{"compound": "TiNbMo14", "space_group": "Cmmm", "method": "r2SCAN+D3(BJ)", "DOS within ~0.4 eV of E_F [states/eV per atom]": 0.522}
{"compound": "B2 W0.5Mo0.5", "space_group": "Pm-3m", "method": "PBEsol", "DOS within ~0.4 eV of E_F [states/eV per atom]": 0.539}
{"compound": "CaLa2Ni4Ga2", "space_group": "C2/m", "method": "PET-OMat-S (machine-learned potential)", "softest optical mode frequency at q = 0 (negative if unstable) [cm⁻¹]": 63.43}
{"compound": "LaIr2SnSb", "space_group": "Cmme", "system": "Ge substituting for Sn, 1 in 6", "method": "r2SCAN+SOC", "DOS within ~0.4 eV of E_F [states/eV per atom]": 0.559}
{"compound": "TiCu3", "space_group": "P6_3/mmc", "method": "PBEsol", "formation energy [eV per atom]": -0.03}
{"compound": "(101) Y5CuGa4 surface", "space_group": "P4/mmm", "system": "13.7 Å film", "method": "HSE06", "remark": "doubtful: it includes the strain energy of another functional's geometry", "γ_surf [J m⁻²]": 1.34}
{"compound": "CuGeP2", "space_group": "I-42d", "method": "PBEsol", "elastic stiffness constant C33 [GPa]": 125.3, "elastic stiffness constant C44 [GPa]": 29.58, "Poisson's ratio (Voigt–Reuss–Hill average)": 0.404}
{"compound": "SrTiIr", "space_group": "P4/nmm", "system": "vanadium dopant on a titanium site, 1 in 8", "method": "r2SCAN", "unit-cell parameter a [angstrom]": 4.298, "lattice parameter c [angstrom]": 8.223, "average bond length at the dopant site (4 nearest neighbors) [angstrom]": 2.455, "atomic volume change ΔΩ/Ω_0 [%]": -1.684}
{"compound": "(11-20) PtAg2Cu4 surface", "space_group": "R3m", "system": "4.1 Å film", "method": "MACE-MPA-0 (machine-learned potential)", "γ_surf [J m⁻²]": 1.27}
{"compound": "NaBa3NbO6", "space_group": "R-3c", "experiment": "a = 10.266, c = 11.953 Å (Guinier-Simon X-ray powder diffraction)", "method": "r2SCAN", "unit-cell parameter a [angstrom]": 10.30, "lattice parameter c [angstrom]": 11.92}
{"compound": "Li2UMo2O10", "space_group": "P-1", "system": "neutral O vacancy (site 4 of 5), 30-atom cell, from the pure elements", "method": "MS0", "remark": "doubtful: it includes the strain energy of another functional's geometry", "formation energy [eV]": 4.90}
{"compound": "Nb2AlC MAX phase", "space_group": "P6_3/mmc", "system": "arsenic dopant on a niobium site, 1 in 16", "method": "PET-OMAD-S (machine-learned potential)", "ΔE_sub [eV]": 3.97}